DFT results

Sr2HgMoO6 (space group I4/m) was studied in r²SCAN+D3(BJ), where its mean electron effective mass equals 0.46 m_e.

Al2C (space group P6_3/mmc) was studied in r2SCAN meta-GGA (remark: doubtful: the gap is so narrow that the bands may be crossed or inverted), where its calculated smallest direct gap equals 0.872 eV.

Within DFT-LDA, MoNi2 (space group P6/mmm) (remark: without LO-TO splitting) is found to have a highest zone-center phonon frequency of 328 cm-1.

HgTl2PbBr4 (space group C2/m) (-2.25% isotropic strain within the (010) plane) was studied in r2SCAN meta-GGA, where its volume equals 33.8 Å³/atom.

RbAuC2 (space group P4/mmm) was studied in DD-r²SCANH, where its calculated band gap equals 3.89 eV.

Within r2SCAN meta-GGA, CuAl (space group Pm-3m) is found to have a volume of 12.9 Å³/atom. When CuAl (C2/m) is measured, the volume is 14.03 Å³/atom (diffraction).

Within r2SCAN meta-GGA, Zr2ZnAl3 (space group R-3m) is found to have a density of states within about 0.2 eV of the Fermi level of 0.453 states/eV per atom, a Drude plasma energy (mean over directions) of 2.737 eV, a Drude plasma energy (in the basal plane) of 2.791 eV, a Drude plasma energy (along c) of 2.627 eV, a resistivity times mean free path, ρλ (mean over directions) of 24.12 10⁻¹⁶ Ω m² and a resistivity times mean free path, ρλ (in the basal plane) of 23.31 10⁻¹⁶ Ω m².

Within DFT (PBEsol), Mg3SSe2 (space group P3m1) is found to have a static dielectric constant of 7.2.

WCo2Ni (space group I4/mmm) was studied in SCAN, where its density of states within about 0.2 eV of the Fermi level equals 1.005 states/eV per atom and its mean Fermi velocity equals 2.465 10⁵ m/s.

Within PET-OMAD-S (machine-learned potential), V4GaC2As (space group P-6m2) is found to have a formation energy of -0.60 eV/atom.

Within SCAN+rVV10, MnRuNiAl (space group F-43m) is found to have a density of states within about 0.2 eV of the Fermi level of 0.478 states/eV per atom, a mean Fermi velocity of 1.713 10⁵ m/s, a spin polarisation near the Fermi level of 83.25 % and a largest spin moment on one atom of 3.413 μB.

AlGaSe5 (space group I-4) (at a pressure of 0.5 GPa) was studied in r²SCAN+D3(BJ)-ATM, where its static dielectric constant equals 21.9.

Within r²SCAN+rVV10, SnBr2 (space group C2/m) (uniaxial strain ∥ [100]: +1.5%, transverse dimensions constant) (remark: without LO-TO splitting) is found to have a highest zone-center phonon frequency of 165 cm-1.

hexagonal VB2 (+3% strain applied along the [0001] axis) was studied in HSE06 hybrid DFT, where its volume equals 7.8 Å³/atom. Experimentally, unstrained VB2 (P6/mmm) has a volume of 7.82 Å³/atom (diffraction).

Within DD-r²SCANH, Na2TlPSe4 (space group I-42m) is found to have a calculated smallest direct gap of 3.285 eV.

Within r2SCAN meta-GGA, Sr2ScAgF8 (space group I4/mmm) (remark: doubtful) is found to have a hole mass (harmonic mean over directions) of 6.497 m_e.

Within r2SCAN meta-GGA, Be2HgSSe2 (space group Cmc2_1) is found to have a formation energy of -0.74 eV/atom.

Within rev-vdW-DF2, orthorhombic RuB2 (+1% isotropic strain within the (100) plane) is found to have a volume of 9.2 Å³/atom. When unstrained RuB2 (Pmmn) is measured, the volume is 8.97 Å³/atom (diffraction).

Mg3CdS4 (space group P-4m2) was studied in PBE0-1/3, where its lowest optical phonon at the zone centre (negative if imaginary) equals 65.51 cm⁻¹.

Fr6O2IBr (space group P-6m2) was studied in DFT (PBEsol), where its bulk modulus equals 12 GPa.

Ba2Sn3O8 (space group C2/m) was studied in SevenNet-l3i5 (machine-learned potential), where its lowest optical phonon at the zone centre (negative if imaginary) equals 91.70 cm⁻¹.

InGa3P3Sb (space group R3m) was studied in SOGGA, where its formation energy equals -0.18 eV/atom.

RbK2ReO4 (space group I-4) (+1.6% biaxial strain in the (001) plane) was studied in HSE06 hybrid DFT, where its lowest optical phonon at the zone centre (negative if imaginary) equals 74.23 cm⁻¹.

Within r²SCAN+rVV10, PtPd2Si2 (space group P4/mbm) (remark: doubtful: it includes the strain energy of another functional's geometry) is found to have a formation energy of -0.52 eV/atom.